Computed values

DFT-PBEsol gives LiGaVS4 (space group Imma) (+2% biaxial strain in the (100) plane) a cell volume per atom of 18 Å^3/atom. MACE-MPA-0 (machine-learned potential) gives tetragonal ZnMg6S7 (space group No. 119) a shear modulus (VRH average) of 20.83 GPa, a VRH-averaged elastic modulus E of 55.82 GPa, an elastic stiffness constant C11 of 93.75 GPa, an elastic stiffness constant C12 of 30.99 GPa, an elastic stiffness constant C13 of 50.01 GPa and an elastic stiffness constant C33 of 73.83 GPa. In experiments on MnN (theta-MnN, tetragonally distorted NaCl type, I4/mmm), the ordered moment is 3.3 μB (for Mn, 300 K, neutron powder diffraction). LAK predicts that tetragonal MnN (space group No. 119) has an average DOS within approximately ±0.4 eV of the Fermi level of 0.615 states/eV per atom and a largest local magnetic moment (spin contribution) of 2.868 μB. DFT-PBEsol gives trigonal K2GeF6 a theoretical VBM–CBM gap of 6.1 eV. PBE+D3(BJ) predicts that rhombohedral MoS2 (at p = 0.5 GPa) has a volume strain εV of -0.999 %. HSE06@PBE predicts that tetragonal PdAgNaH4 (space group No. 131) has a theoretical VBM–CBM gap of 1.9 eV. DFT-r2SCAN predicts that orthorhombic CrPbBO4 (space group No. 62) has a largest local magnetic moment (spin contribution) of 2.890 μB. Experimentally, WS2 (P63/mmc) has a smallest direct gap of 1.97 eV (roughly, as the A exciton's energy, at an unstated temperature, by spectroscopic ellipsometry, on exfoliated multilayer flakes). DFT (LDA) gives hexagonal WS2 (space group No. 194) (under biaxial strain of -2.4% in the (0001) plane) a theoretical Eg (direct) of 2.136 eV. PET-OMAD-S (machine-learned potential) predicts that cubic ordered CdTe0.75Se0.25 (space group No. 215) (under biaxial strain of -1.5% in the (111) plane) (remark: without LO-TO splitting) has a highest phonon wavenumber at q = 0 (without LO–TO splitting) of 171 cm^-1. HSE06@PBE gives MgZnSe2 (space group P3m1) (P3m1 order with 25% unlike pairs) a theoretical VBM–CBM gap of 2.8 eV. GFN1-xTB (tight binding) gives SnGe6C (space group P3m1) (+2% uniaxial strain along [0001]) an average DOS within approximately ±0.2 eV of the Fermi level of 0.159 states/eV per atom, a total energy per atom referenced to zero strain of 2.656 meV/atom and a uniaxial stress (tension positive) of 2.053 GPa. mBJ predicts that rhombohedral ordered Cd0.8Hg0.2S0.2Se0.8 (space group No. 160) has a theoretical Eg (direct) of 1.262 eV. PBE0 predicts that pre-perovskite TiPbO3 (space group No. 87) (under biaxial strain of -1.5% in the (110) plane) has a theoretical VBM–CBM gap of 4.5 eV. In the lab, GaP (F-43m) shows a highest zone-centre phonon of 366 cm⁻¹ (300 K, infrared reflectivity). SevenNet-0+D3(BJ) (machine-learned potential) gives wurtzite GaP (remark: without LO-TO splitting) a highest phonon wavenumber at q = 0 (without LO–TO splitting) of 328 cm^-1. DFT (LDA) gives trigonal Al2Nb3ZrC2 (space group No. 156) (at p = 3 GPa) an average DOS within approximately ±0.2 eV of the Fermi level of 0.392 states/eV per atom. DFT-PBEsol predicts that a two-dimensional (2D) nanosheet of Bi2Te3 (remark: without LO-TO splitting) has a highest phonon wavenumber at q = 0 (without LO–TO splitting) of 147 cm^-1. DFT-r2SCAN predicts that trigonal AlGa5Sb6 (space group No. 156) (at p = 3 GPa) has an a of 4.276 Å, a cell parameter along the c axis of 20.89 Å, a D_calc of 5.553 g/cc, an average nearest-neighbor distance ⟨dNN⟩ of 2.612 Å, a minimum distance from Sb to its nearest neighbors of 2.609 Å and a distance from Sb to its farthest first-shell neighbor of 2.632 Å. PET-OMat-S (machine-learned potential) predicts that CaMgFe4O8 (space group R3m) has a B0 of 142 GPa. PBE+D3(BJ) predicts that rhombohedral NbSe2 (space group No. 166) has an average DOS within approximately ±0.2 eV of the Fermi level of 0.592 states/eV per atom and a mean magnitude of the group velocity on the Fermi surface of 4.739 10⁵ m/s. PBE+D3(BJ) gives monoclinic ordered W0.75Mo0.25SSe (space group No. 8) (under biaxial strain of -0.8% in the (100) plane) an a of 25.67 Å, a unit-cell edge length b of 3.190 Å, a cell parameter along the c axis of 5.513 Å, a D_calc of 8.188 g/cc, an average nearest-neighbor distance ⟨dNN⟩ of 2.440 Å and a minimum distance from S to its nearest neighbors of 2.392 Å. DFT-PBE predicts that a two-dimensional (2D) nanosheet of CdBrI (both in-plane lattice constants changed by +1.6%) (remark: doubtful) has an EA of 4.2 eV. In experiments on Sb2Se3 (phase not stated), the band gap is 1.2 eV (direct, approximate). revPBE+D3(BJ) predicts that Sb2Se3 (space group Pnnm) has a theoretical VBM–CBM gap of 0.3 eV. DFT-PBEsol gives Co3Pt2Cu3 (space group P-4m2) (+1.5% uniaxial strain along [001]) a net magnetization of 0.7 μB/atom. SevenNet-0 (machine-learned potential) predicts that orthorhombic ordered Sn0.5Ge0.5O2 (space group No. 65) has a shear modulus (VRH average) of 97.61 GPa, a VRH-averaged elastic modulus E of 251.2 GPa, a Hill-averaged Poisson ratio of 0.287, an aggregate compressional wave velocity VP of 7.179 km s⁻¹, a vt (polycrystal) of 3.924 km s⁻¹ and a ΘD (elastic) of 583.2 K. DFT-PBEsol gives Sr2TiNbO6 (space group P4/mmm) a lowest zone-centre optic mode frequency (negative when imaginary) of 87.57 cm^-1. GFN1-xTB (tight binding) gives orthorhombic ordered Mo0.75W0.25S2 (space group No. 44) (remark: doubtful: it relaxed to a cell whose proportions differ from the given one's by over 8%) a me* of 0.83 m_e. DFT-PBEsol predicts that trigonal ordered Mg0.375Zn0.625O (space group No. 156) (+3% strain along [1-100], no Poisson relaxation) has an average nearest-neighbor distance ⟨dNN⟩ of 1.994 Å, a minimum distance from Zn to its nearest neighbors of 1.995 Å and a distance from Zn to its farthest first-shell neighbor of 2.009 Å. GFN1-xTB (tight binding) predicts that trigonal Al2InP3 (space group No. 156) (under +1.2% shear between [0001] and [1-100]) has a total energy per atom referenced to zero strain of 0.289 meV/atom and a shear stress τ of 0.325 GPa. PET-OMat-S (machine-learned potential) predicts that triclinic TiZnLi2H8 (space group No. 2) (remark: doubtful: it relaxed to a cell whose proportions differ from the given one's by over 8%) has a cell volume per atom of 10 Å^3/atom. MS2 predicts that trigonal MnCl2 (space group No. 164) (using the NiCl2 cell parameters) has a net magnetization of 1.7 μB/atom. DFT-PBE gives tetragonal ZnSnTe2 (space group No. 123) an average DOS within approximately ±0.2 eV of the Fermi level of 0.590 states/eV per atom and a mean magnitude of the group velocity on the Fermi surface of 7.075 10⁵ m/s. r²SCAN+D3(BJ) predicts that Zr2Se3Te (space group Cm) (-1% biaxial strain in the (100) plane) (remark: doubtful) has an average DOS within approximately ±0.2 eV of the Fermi level of 0.053 states/eV per atom.